Calculated properties

We ran PBEsol on cubic double perovskite Cs2InSbBr6 and found that its a is 11.51 Å, its crystal density is 4.281 g cm⁻³ and its nearest-neighbor distance averaged over all atoms is 3.067 Å.

We ran PBE on Fe6Co5Ni (Pmmm) (uniaxially strained by +0.8% along [010]) and found that its a is 2.843 Å, its unit-cell edge length b is 5.737 Å, its unit-cell edge length c is 8.491 Å, its crystal density is 8.256 g cm⁻³, its nearest-neighbor distance averaged over all atoms is 2.461 Å and its shortest center-to-vertex distance in the Co coordination polyhedron is 2.457 Å.

When GdPd3As2 (C2/m) is measured, a = 16.563, b = 4.046, c = 9.937 Å (single crystal, single-crystal X-ray diffraction, on the paper's own axes). When GdPd3As2 (C2/m) is calculated with PBE+U, the a is 16.75 Å, the unit-cell edge length b is 4.094 Å, the unit-cell edge length c is 10.08 Å and the lattice parameter β (conventional cell) is 107.8 °.

We ran PBEsol on MnFeCo (P3m1) (uniaxially strained by +2.4% along [11-20]) (remark: doubtful) and found that its a is 2.421 Å, its unit-cell edge length c is 5.937 Å, its crystal density is 9.209 g cm⁻³, its nearest-neighbor distance averaged over all atoms is 2.406 Å, its shortest center-to-vertex distance in the Fe coordination polyhedron is 2.398 Å and its longest Fe–X distance (X = first-shell neighbor) is 2.478 Å.

We ran PBE on NiPt3GeSi3 (Pm) (-2.4% biaxial strain in the (010) plane) and found that its a is 5.414 Å, its unit-cell edge length b is 3.692 Å, its unit-cell edge length c is 5.861 Å, its crystal density is 11.35 g cm⁻³, its nearest-neighbor distance averaged over all atoms is 2.407 Å and its shortest center-to-vertex distance in the Ni coordination polyhedron is 2.367 Å.

When Ni4MnCu3 (I4/mmm) (under biaxial strain of +1.5% in the (001) plane) is calculated with PBE, the a is 5.204 Å, the unit-cell edge length c is 6.861 Å, the crystal density is 8.585 g cm⁻³, the nearest-neighbor distance averaged over all atoms is 2.515 Å, the shortest center-to-vertex distance in the Mn coordination polyhedron is 2.515 Å and the longest Mn–X distance (X = first-shell neighbor) is 2.602 Å.

We ran r2SCAN on HfTi3VN5 (Cm) (+1% biaxial strain in the (100) plane) and found that its a is 9.979 Å, its unit-cell edge length b is 3.067 Å, its unit-cell edge length c is 7.509 Å, its crystal density is 7.379 g cm⁻³, its nearest-neighbor distance averaged over all atoms is 2.076 Å and its shortest center-to-vertex distance in the Hf coordination polyhedron is 2.131 Å.

We ran PBE on Ba2SrTi3O9 (Cmmm) and found that its a is 5.653 Å, its unit-cell edge length b is 16.94 Å, its unit-cell edge length c is 3.994 Å, its crystal density is 5.641 g cm⁻³, its nearest-neighbor distance averaged over all atoms is 2.156 Å and its shortest center-to-vertex distance in the Ti coordination polyhedron is 1.984 Å.